Computed values

GW (G0W0 from r2SCAN) gives the copper magnesium oxide Cu2MgO4 (space group Pbcm, No. 57) a calculated bandgap energy of 1.5 eV. In experiments on CuPS3 (P42/mnm), the band gap is 2.2 eV (298 K, UV-vis diffuse reflectance). HSE06 gives CuPS3 (space group R-3, No. 148) a calculated bandgap energy of 0.5 eV. As measured, BaSrTi2O6 (alloy, Pm-3m) has a band gap of 3.46 eV (film, optical absorption edge). G0W0 from PBE gives BST50 (space group Fm-3m, No. 225) (using the r²SCAN-relaxed structure) a calculated bandgap energy of 3.4 eV. G0W0 from r2SCAN, plus r2SCAN's shift by spin-orbit coupling predicts that BiVO2(SeO3)2 (space group P2_1/c, No. 14) (using the r²SCAN-relaxed structure) has a calculated bandgap energy of 4.0 eV. r2SCAN+rVV10 gives the cesium gold iodide Cs8Au3I4 (space group C2/m, No. 12) a calculated bandgap energy of 0.3 eV. HSE06 gives the sodium yttrium manganese sulfide Na4Y3MnS8 (space group R-3m, No. 166) a calculated bandgap energy of 0.2 eV. HSE06 gives the potassium mercury nickel bromide K2Hg2NiBr8 (space group C2/m, No. 12) a calculated bandgap energy of 2.8 eV. r2SCAN+rVV10 predicts that Ba6Au2Ga intermetallic (space group Fmmm, No. 69) has a calculated bandgap energy of 0.0 eV. HSE06 gives Ca2VWO6 (space group I4/m) a calculated bandgap energy of 1.1 eV. r2SCAN gives the yttrium rhenium carbide Y3ReC3 (space group Cmcm, No. 63) a calculated bandgap energy of 0.0 eV. HSE06 predicts that SrCuOsO5 (space group C2/c) has a calculated bandgap energy of 0.7 eV. HSE06 gives the rubidium uranium titanium sulfide Rb2U2TiS6 (space group C2/m, No. 12) a calculated bandgap energy of 0.4 eV.